First-principles data

rutile-type osmium dioxide
functional: B3LYP
theoretical E<sub>g</sub>^dir: 0.70 eV

lanthanum oxytelluride in I4/mmm
functional: HSE06, corrected for spin-orbit coupling
theoretical E<sub>g</sub>^dir: 2.76 eV

MnPS3 in C2/m, on the r2SCAN+rVV10 structure
functional: HLE17
theoretical E<sub>g</sub>^dir: 2.34 eV
observed: band gap = 3.0 eV (monoclinic)

Ba(IO<sub>3</sub>)<sub>2</sub>·H<sub>2</sub>O in C2/c
functional: r2SCAN0
theoretical E<sub>g</sub>^dir: 6.48 eV

cadmium silicon phosphide chalcopyrite
functional: DFT (PBEsol)
theoretical E<sub>g</sub>^dir: 1.25 eV
observed: smallest direct gap = 2.75 eV (chalcopyrite, 300 K, A, B, C transitions unresolved, electroreflectance)

rock-salt neodymium nitride
functional: PBE0
remark: 4f levels left out
theoretical E<sub>g</sub>^dir: 1.30 eV

double perovskite barium zinc tungstate
functional: HSE06 hybrid DFT
theoretical E<sub>g</sub>^dir: 4.63 eV

LuPrSe<sub>3</sub> in Cmcm
functional: RPBE
remark: 4f levels left out
theoretical E<sub>g</sub>^dir: 1.03 eV

chalcopyrite zinc tin arsenide in I-42d
functional: HSE06 hybrid DFT
theoretical E<sub>g</sub>^dir: 0.71 eV
observed: band gap = 0.73 eV (chalcopyrite, 300 K)

phosphorus pentaselenide in P2<sub>1</sub>/c
functional: optB88-vdW
theoretical E<sub>g</sub>^dir: 0.95 eV

chalcopyrite cadmium germanium phosphide
functional: LAK
theoretical E<sub>g</sub>^dir: 1.39 eV
observed: band gap = 1.8 eV (chalcopyrite, 298 K)

tetrahydroxydiboron in P2<sub>1</sub>/c
functional: HSEsol
theoretical E<sub>g</sub>^dir: 6.19 eV

Sb5O7I in P21/c, on the r2SCAN+rVV10 structure
functional: PBE0
theoretical E<sub>g</sub>^dir: 4.27 eV
observed: optical gap = 3.3 eV (2MC, single crystal, 298 K, optical absorption edge)

Ba<sub>2</sub>O<sub>15</sub>P<sub>5</sub>Rb in Pc
functional: r2SCANh
theoretical E<sub>g</sub>^dir: 6.96 eV

2D layered perovskite cesium antimony iodide, on the r2SCAN+rVV10 structure
functional: B3LYP
theoretical E<sub>g</sub>^dir: 2.31 eV

marcasite-type ruthenium diphosphide, on the r2SCAN structure
functional: DD-r2SCANH with spin-orbit coupling
theoretical E<sub>g</sub>^dir: 1.43 eV

Cu<sub>3</sub>KS<sub>2</sub> in C2/m
functional: HSE06+D3
theoretical E<sub>g</sub>^dir: 1.73 eV
observed: band gap = 1.46 eV (powder, UV-vis absorption)

stibnite antimony trisulfide in Pnma, on the r2SCAN+rVV10 structure
functional: DD-r2SCANH with spin-orbit coupling
theoretical E<sub>g</sub>^dir: 1.90 eV
observed: smallest direct gap = 1.72 eV (single crystal, direct, optical absorption)

Ba<sub>3</sub>P<sub>4</sub>S<sub>16</sub>Tb<sub>2</sub> in Pbcn
functional: PBE0
remark: 4f levels left out
theoretical E<sub>g</sub>^dir: 4.18 eV

TlHgCl3 in Pnma, on the r2SCAN+rVV10 structure
functional: G₀W₀@HSE06
theoretical E<sub>g</sub>^dir: 4.62 eV
observed: band gap = 2.74 eV (single crystal, 292 K, optical absorption edge)

Cs<sub>5</sub>P<sub>5</sub>Se<sub>12</sub> in P-4
functional: HSE06 hybrid DFT
theoretical E<sub>g</sub>^dir: 2.57 eV
observed: optical gap = 2.17 eV (approximate absorption edge)

cobalt triantimonide in Im-3, on the r2SCAN structure
functional: r2SCAN0
theoretical E<sub>g</sub>^dir: 1.58 eV
observed: band gap = 0.23 eV (skutterudite)

Ag<sub>2</sub>BaS<sub>4</sub>Sn in I222
functional: rev-vdW-DF2
theoretical E<sub>g</sub>^dir: 0.79 eV

gamma-silicon nitride
functional: HSE06+D3
theoretical E<sub>g</sub>^dir: 4.91 eV
observed: band gap = 4.8 eV (cubic spinel, powder, soft X-ray absorption and emission spectroscopy)

langasite-type STGS
functional: PBE0
theoretical E<sub>g</sub>^dir: 6.65 eV

Ag<sub>2</sub>KS<sub>4</sub>Sb in I-42m
functional: revPBE
theoretical E<sub>g</sub>^dir: 1.14 eV

AlCl3 in C2/m
functional: HSE06+D3
theoretical E<sub>g</sub>^dir: 6.73 eV

Cd12Ge17B8O58 in P-4
functional: B3LYP
theoretical E<sub>g</sub>^dir: 4.12 eV

B1 barium selenide, on the r2SCAN+rVV10 structure
functional: r2SCANh
theoretical E<sub>g</sub>^dir: 3.11 eV
observed: smallest direct gap = 3.66 eV (NaCl type, single crystal, 2 K, direct gap at X point)

defect chalcopyrite zinc indium telluride
functional: r2SCAN, corrected for spin-orbit coupling
theoretical E<sub>g</sub>^dir: 1.09 eV
observed: smallest direct gap = 1.87 eV (reflectivity)

Cu<sub>6</sub>La<sub>4</sub>MnS<sub>10</sub> in P-1
functional: r2SCANh
theoretical E<sub>g</sub>^dir: 2.44 eV

CuNb<sub>3</sub>O<sub>8</sub> in P2<sub>1</sub>/c, on the r2SCAN structure
functional: HISS
theoretical E<sub>g</sub>^dir: 2.29 eV
observed: smallest direct gap = 1.45 eV (powder, optical absorption edge)